[HSE06] orthorhombic SnCa2Se4 (Cmmm, no. 65): calculated E_g^dir = 1.228 eV, 50th-percentile optical transition energy = 5.986 eV
[HSE06] BeHg4Te5 (I-4): calculated E_g^dir = 0.627 eV
[HSE06] Zn2OCl2 (Fddd), +1.5% uniaxial strain along [001]: calculated E_g^dir = 3.924 eV, reciprocal of the direction-averaged inverse hole effective mass = 1.301 m_e, strain energy = 0.959 meV/atom, uniaxial stress (+ tensile, − compressive) = 1.283 GPa
[PBE0] orthorhombic carbon dioxide (CO2) (Cmce, no. 64): calculated E_g^dir = 9.834 eV
[PBEsol] tetragonal ZnCu2Sr2O2Se2 (I4/mmm, no. 139): calculated E_g^dir = 0.700 eV [observed: band gap 2.16 eV (powder, diffuse reflectance)]
[WC] trigonal Al2YLaO6 (P-3m1, no. 164): calculated E_g^dir = 3.679 eV
[rev-vdW-DF2] monoclinic GaCrSe3 (P2_1/m, no. 11), spins alternating (010) planes: calculated E_g^dir = 0.680 eV
[r2SCAN0] monoclinic Al2Se3S2 (Cm, no. 8), -2% uniaxial strain along [010]: calculated E_g^dir = 3.813 eV